DFT results

cubic SnMg2 by optB86b-vdW -> formation energy -0.22 eV per atom [observed: formation enthalpy -76.57 kJ/mol (antifluorite, 300 K)]
gamma-Si3N4, geometry optimized with r2SCAN by B3LYP -> calculated band gap 5.32 eV [observed: band gap 4.8 eV (cubic spinel, powder, soft X-ray absorption and emission spectroscopy)]
RhPb in P6/mmm by r2SCAN0 -> formation energy -0.38 eV per atom [observed: formation enthalpy -33 kJ/mol (high-temperature direct synthesis calorimetry)]
chalcopyrite ZnGeAs2 by r2SCANh -> calculated band gap 1.13 eV [observed: band gap 1.15 eV (chalcopyrite, 300 K)]
Be in P63/mmc by DFT (LDA) -> lattice constant a 2.228 Å, lattice constant c 3.512 Å [observed: a = 2.286, c = 3.583 Å (hcp, 291 K)]
cubic AlAs by r2SCAN+rVV10 -> volume 22.7 Å³ per atom [observed: volume 22.67 Å³/atom (diffraction)]
chalcopyrite SnZnP2 in I-42d by revPBE (remark: the highest of several in any direction) -> LO phonon at Γ 335 cm⁻¹
ZnAs in Pbca by rVV10 -> formation energy -0.12 eV per atom
In2SrO4 in Pnma by DFT-r2SCAN -> calculated least direct gap 2.65 eV [observed: band gap 3.6 eV (tunnel structure)]
SnF4 in I4/mmm by DFT-PBE -> formation energy -2.35 eV per atom [observed: formation enthalpy -1188 kJ/mol, or -2.463 eV/atom (298.15 K)]
CeSi in Pnma by BEEF-vdW -> lattice constant a 8.252 Å, lattice constant b 3.904 Å, lattice constant c 5.932 Å [observed: a = 8.301, b = 3.966, c = 5.965 Å (295 K, neutron powder diffraction, on the paper's own axes)]
CdTm2S4 in Fd-3m by r2SCANh (remark: 4f levels left out) -> calculated least direct gap 2.20 eV [observed: band gap 2.4 eV (spinel)]
ReK2H9 in P-62m by revPBE -> formation energy -0.20 eV per atom
C15 ZrV2 in Fd-3m by vdW-DF-cx -> volume 16.0 Å³ per atom [observed: volume 17.01 Å³/atom (diffraction)]
half-Heusler TiNiSn in F-43m by BEEF-vdW -> isotropic shear modulus 65.0 GPa, isotropic Young's modulus 165 GPa, isotropic Poisson's ratio 0.269, elastic constant C11 209 GPa, elastic constant C12 73.7 GPa, elastic constant C13 73.7 GPa [observed: shear modulus 67.5 GPa (half-Heusler, isotropic polycrystal, printed as c44, RUS), Young's modulus 171.6 GPa (half-Heusler, polycrystal, hot-pressed, RUS), Poisson's ratio 0.271 (half-Heusler, polycrystal, hot-pressed)]
kesterite ZnCu2GeSe4, geometry optimized with r2SCAN by r2SCAN0 -> calculated band gap 1.88 eV [observed: band gap 1.38 eV (powder, diffuse reflectance)]
Ni2LuB2C in I4/mmm by optB86b-vdW -> bulk modulus 197 GPa
CsCl-type LaAg in Pm-3m by vdW-DF3-opt2 -> isotropic shear modulus 15.4 GPa, isotropic Young's modulus 42.4 GPa, isotropic Poisson's ratio 0.375, elastic constant C11 67.7 GPa, elastic constant C12 51.2 GPa, elastic constant C13 51.2 GPa [observed: C11 60.3 GPa (270 K, elastic constant measurement), C12 43.2 GPa (270 K, elastic constant measurement)]
Ag5IO6 in R-3c by HSE06+D3 -> lattice constant a 5.853 Å, lattice constant c 32.250 Å [observed: a = 5.937, c = 32.147 Å (diffraction)]
sphalerite-type CdTe by PBEsol, at 300 K with vibrations, on the crystal relaxed again in that -> volume 34.4 Å³ per atom [observed: volume 34.01 Å³/atom (diffraction)]
Al2ZnO4 spinel in Fd-3m by revPBE+D3 -> bulk modulus 195 GPa [observed: bulk modulus 201.7 GPa (gahnite, powder, isothermal, third-order Birch-Murnaghan, unusually high K' = 7.62)]
rock-salt KBr by DFT-HSE06 -> Debye temperature 172 K [observed: Debye temperature 172 K (from elastic constants)]
Ni3TeO6 in R3 by DFT-PBE -> formation energy -0.79 eV per atom [observed: formation enthalpy -1.311 eV/atom (powder, 298 K, transpiration vapour pressure)]
CeOs4P12 in Im-3 by HSEsol -> lattice constant a 8.009 Å [observed: a = 8.063 Å (filled skutterudite, LaFe4P12 type)]
AlScO3 perovskite by PBE0 -> calculated band gap 7.38 eV
alpha-FeP4 in P21/c by DFT (LDA) -> volume 13.8 Å³ per atom [observed: FeP4 (C2221): volume 14.13 Å³/atom (diffraction)]
body-centered cubic Nb by OFR2 -> volume 17.9 Å³ per atom [observed: volume 18.07 Å³/atom (diffraction)]
bowieite (Rh2S3) by r2SCAN0 -> formation energy -0.84 eV per atom [observed: formation enthalpy -262.47 kJ/mol (298 K)]
Ba2ZnV2O8 in P21/c, on the r2SCAN structure by r2SCANh -> calculated band gap 4.81 eV
tetragonal U3Si by HSEsol (remark: in its own antiferromagnetic order) -> net magnetic moment 0.00 μB per atom
SnCsI3 in Pnma, structure relaxed with r2SCAN+rVV10 by DD-r2SCANH with spin-orbit coupling (remark: it relaxed far from the starting structure) -> calculated least direct gap 1.01 eV
HgYCsSe3 in Cmcm by HSE06, corrected for spin-orbit coupling -> calculated least direct gap 2.23 eV [observed: band gap 2.54 eV (orthorhombic, single crystal, (001) face, measured on (001) crystal face)]